DFT results

Task: estimate the BLYP result for CuW in Pmma, No. 51 (same cell size and shape as WIr).
Answer: theoretical band gap 0.0 eV

Q: What does HSE06 give for tricalcium tungstate in P2$_{1}$/c, No. 14?
A: The theoretical band gap is 4.6 eV.
As measured, it has a band gap of 3.6 eV (powder, diffuse reflectance).

Q: What does HSE06@PBE give for orthorhombic ZnSiN2 in Pna21?
A: The theoretical band gap is 4.9 eV.

Q: What does HISS give for AlRu$_{3}$SnY in P6/mmm, No. 191?
A: The theoretical band gap is 0.0 eV.

Task: estimate the r²SCAN+SOC result for Fe$_{2}$Nb$_{3}$W in P4/mmm, No. 123 (ferromagnetically ordered).
Answer: theoretical band gap 0.0 eV

Task: estimate the HSE06 result for In2Al3N4Sb in Imm2.
Answer: theoretical band gap 0.0 eV

Task: estimate the LDA result for NpH3 in P-3m1 (+3.6% biaxial strain in the (0001) plane).
Answer: theoretical band gap 0.0 eV

Task: estimate the HSE06 result for ordered Rb$_{0.5}$K$_{0.5}$CuH$_{2}$ in F-43m, No. 216.
Answer: theoretical band gap 3.5 eV

Task: estimate the GW (G0W0 from PBE) result for rutile magnesium difluoride ((001) plane strained biaxially by -1%).
Answer: theoretical band gap 11.6 eV
Experimentally, unstrained MgF2 (P42/mnm) has a band gap of 12.4 eV (reflectance).

Task: estimate the HSE12 result for Au$_{6}$Bi$_{3}$SbSn$_{2}$ in Amm2, No. 38 (+0.8% [001] uniaxial strain).
Answer: theoretical band gap 0.0 eV

Task: estimate the HISS result for BInN$_{2}$ in P-3m1, No. 164.
Answer: theoretical band gap 0.0 eV

Task: estimate the HSE12s result for uranous-uranic oxide in Cmmm, No. 65 (starting from the C222 structure) (remark: doubtful).
Answer: theoretical band gap 2.4 eV
In the lab, U3O8 (Amm2) shows a band gap of 1.89 eV (film, UV-vis spectroscopy).